Within r2SCAN, YMg2F7 (P-31m) is found to have a magnetic moment per atom of 0.00 Bohr magnetons per atom. In experiments on Cs2Te (Pnma), the formation enthalpy is -1.254 eV per atom (at 298.15 K, by solution calorimetry). Cs2Te (I41/amd) was studied in PBE, where its heat of formation equals -0.93 eV per atom. In experiments on BaI2 (Pnma), the density is 5.15 g/cm³ (orthorhombic, 298 K) and the cohesive energy is 3.55 eV per atom (heats of formation). Within PBE, cotunnite-type BaI2 is found to have a volumetric mass density of 4.92 g/cm3, a formation energy ΔE_cp relative to the most competing phases of 9 meV/atom and an energy of cohesion of 3.32 eV per atom. MnGe3O7 (R-3) was studied in r2SCAN+U+rVV10, where its heat of formation equals -1.86 eV per atom. BiAu3Se3 (R3c) was studied in r2SCAN+D4, where its volumetric mass density equals 10.02 g/cm3 and its formation energy ΔE_cp relative to the most competing phases equals 37 meV/atom. U2CoNiSn2 (P-4m2) was studied in PBE, where its largest site-resolved magnetic moment equals 1.67 μB, its net magnetization equals 0.00 T and its unsigned degree of spin polarisation at E_F equals 0.0 %. Within r2SCAN, K2FeZrSe4 (P2/m) is found to have a V/N of 25.6 Å^3/atom. Within r2SCAN, FeNb2Se4 (Cm) is found to have a heat of formation of -0.74 eV per atom.